GeS (Cmcm); HSE; computed E_g (direct): 0.724 eV [lab value: GeS (Pnma): smallest direct gap 1.7 eV (single crystal, 20 K, photoreflectance)]
In2Al3As3Bi2 (Imm2), on the lattice of In2Al3As3Sb2; EV93; computed E_g (direct): 0.196 eV
Sn3PtS6Se2 (P3m1), -2.4% uniaxial strain along [11-20]; HSE06+D3(BJ); computed E_g (direct): 2.169 eV
trigonal K2SiH6; rMS-RPBEl; computed E_g (direct): 2.582 eV
Cd2Sn3O8 (C2/m); GGA-PBEsol; computed E_g (direct): 1.181 eV
ordered Hf0.5Zr0.5SSe (C2/m); r²SCAN; computed E_g (direct): 0.785 eV
AgTlTe (Cmcm); HSE (remark: doubtful); computed E_g (direct): 1.044 eV
LuAl2Ga2N5 (R3m); HSE; computed E_g (direct): 3.380 eV
CsScS2 (C2/c); evGW@r2SCAN; computed E_g (direct): 5.824 eV
B2PSb (P-4m2), +1.12% shear strain between [110] and [001]; HSE; computed E_g (direct): 1.293 eV
Sr2ScO3Cl (P4/nmm), -1.5% uniaxial strain along [110]; r2SCANh; computed E_g (direct): 5.619 eV
ordered ZnSn0.5Ge0.5N2 (I-4), +0.5% uniaxial strain along [001]; mBJ; computed E_g (direct): 1.918 eV
BeO (P42/mnm), +1% uniaxial strain along [001]; r2SCAN0; computed E_g (direct): 10.33 eV [lab value: unstrained BeO (wurtzite, P63mc): band gap 10.6 eV]
ordered Cd0.4Hg0.6S0.2Te0.8 (Cm), -0.8% uniaxial strain along [010]; HSE; computed E_g (direct): 0.347 eV
ordered Ba0.5Sr0.5CaOSe (P3m1); r²SCAN; computed E_g (direct): 3.195 eV
AgNbO3 (P4mm); GGA-PBEsol; computed E_g (direct): 1.647 eV [lab value: AgNbO3 (Pbcm): optical gap 2.8 eV (roughly, at an unstated temperature, by optical absorption, on a polycrystal)]
Li2Au2SnPbO4 (C2); HSE; computed E_g (direct): 2.130 eV; harmonic mean of the directional hole effective masses: 0.553 m0
B3 MgSe, -1.2% biaxial strain in the (001) plane; GGA-PBEsol; computed E_g (direct): 2.531 eV [lab value: unstrained MgSe (zinc blende, F-43m): band gap 4.05 eV (300 K)]
GaB3PAs3 (Cm); HSE; computed E_g (direct): 1.173 eV
ordered Al2Zr0.5Ti0.5O5 (Amm2); r2SCAN+D3(BJ)-ATM; computed E_g (direct): 3.773 eV
ordered Ba0.5Sr0.5SnN2 (I-4), -1% uniaxial strain along [110]; r²SCAN; computed E_g (direct): 1.703 eV
B2 BaTe, -1.5% biaxial strain in the (001) plane, other dimensions held; AM05; computed E_g (direct): 0.873 eV
rhombohedral MoS2, at 1 GPa; GFN1-xTB (tight binding) (remark: doubtful: it relaxed to a cell whose proportions differ from the given one's by over 8%); computed E_g (direct): 1.422 eV
KBeSb (P-6m2); rSCAN; computed E_g (direct): 1.532 eV
Zn4STe3 (P3m1); r2SCAN0; computed E_g (direct): 2.331 eV
Hf3Ge3N8 (R-3m); WC; computed E_g (direct): 1.594 eV
Cd2HgSeTe2 (Cm), +3.38% shear strain between [001] and [010]; HSE; computed E_g (direct): 0.808 eV; E_strain: 2.607 meV atom⁻¹; shear stress τ: 0.745 GPa
21R-SiC, +3.6% uniaxial strain along [1-100]; DSH; computed E_g (direct): 4.067 eV [lab value: unstrained SiC (cubic, F-43m): smallest direct gap 6.0 eV (300 K)]
ordered AlP0.5As0.5 (Pmc21), +1.5% uniaxial strain along [100], other dimensions held; mBEEF; computed E_g (direct): 2.228 eV
Na2La2SSe3 (P3m1); HSE; computed E_g (direct): 3.173 eV; harmonic mean of the directional hole effective masses: 0.762 m0
ordered ZnS0.8Te0.2 (P3m1); GW (G0W0 from r2SCAN); computed E_g (direct): 1.445 eV
zinc-blende SiGe (F-43m), +3% shear strain between [001] and [110]; HSE03; computed E_g (direct): 2.151 eV